Simulation summary

wurtz-stannite Li<sub>2</sub>CdSnS<sub>4</sub> was studied in r2SCAN, where its mean atomic volume equals 22.8 Å3/atom. Experimentally, it has a volume of 22.48 Å³/atom (296 K, diffraction).
Within r2SCAN+rVV10, BaCu<sub>2</sub>O<sub>3</sub> (space group No. 141) is found to have a mean atomic volume of 14.8 Å3/atom.
Within r2SCAN+rVV10, cesium hexabromoniobate(V) (space group No. 15) is found to have a shear modulus of 9 GPa and a Young's modulus of 22 GPa.
Within PBEsol, harmonic, Li3BO3 (space group R3m) is found to have a minimum PBEsol ω<sub>opt</sub> at Γ (< 0 if imaginary) of 158 1/cm, a PBEsol maximum zone-center phonon frequency without the nonanalytic term of 1241 1/cm, a min ω<sub>ph</sub>(q) over cell-doubling q (PBEsol, < 0 if imaginary) of 54 1/cm, a most negative phonon frequency (PBEsol, 0 if no imaginary modes) of 0 1/cm, a highest phonon frequency calculated with PBEsol of 1359 1/cm and an average phonon frequency (PBEsol) of 502 1/cm.